Within WC, rock-salt OZn (under biaxial strain of +1% in the (001) plane) (remark: doubtful: it includes the strain energy of another functional's geometry) is found to have a strain-induced change in total energy of 1.796 meV atom⁻¹. HfZr3O8 (Pmm2) (-2.4% uniaxial strain along [010]) was studied in LDA, where its calculated lowest direct bandgap equals 4.139 eV. Within HSE06@PBE, a sheet of GeO is found to have a calculated lowest direct bandgap of 3.836 eV. Within r²SCAN, rock-salt TiN (Fm-3m) is found to have a C44 of 177.1 GPa, a Voigt-Reuss-Hill Poisson ratio ν_VRH of 0.227, an isotropic aggregate VP of 10.25 km s⁻¹, a shear sound speed (polycrystalline) of 6.093 km s⁻¹ and a Debye characteristic temperature from elastic data of 947.1 K. As measured, it has a C44 of 163 GPa (cubic), a Poisson's ratio of 0.25, a longitudinal speed of sound of 9.4 km/s (Brillouin scattering), a transverse speed of sound of 5.72 km/s (Brillouin scattering) and a Debye temperature of 650 K. Within PET-OMat-S+D3(BJ) (machine-learned potential), Ga4SSe3 (R3m, no. 160) (under biaxial strain of -1.6% in the (0001) plane) is found to have a cell volume per atom of 23.1 Å3/atom. Within SCAN, rock-salt NTa is found to have an average vF of 10.66 10⁵ m/s. TiZrO4 (Cmmm) was studied in PW91, where its directionally averaged hole effective mass (harmonic mean) equals 1.982 m₀. Within GGA-PBE, monoclinic LaO4Ta (P2_1/c, no. 14) is found to have a calculated Eg of 3.47 eV. Within PET-OMat-S+D3(BJ) (machine-learned potential), AgGa2LiS4 (I-42m, no. 121) (under biaxial strain of +1.2% in the (001) plane) is found to have a strain-induced change in total energy of 1.469 meV atom⁻¹ and an average in-plane normal stress (+ tensile, − compressive) of 0.973 GPa. Within GGA-PBE, O4SiTi (Cmmm, no. 65) (under uniaxial strain of +1% in the [001] direction) is found to have a longest Si bond length in the first coordination shell of 1.831 angstrom and a mean ε_trans of -0.315 %. BaCaHfO6Zr (Pm, no. 6) (under uniaxial strain of +1% in the [100] direction) was studied in r²SCAN, where its cell volume per atom equals 14.2 Å3/atom. Si2Ta (Fm-3m, no. 225) was studied in MACE-MPA-0 (machine-learned potential), where its cell volume per atom equals 18.6 Å3/atom. Experiment gives Si2Ta (P6422) a volume of 14.47 Å³/atom (diffraction).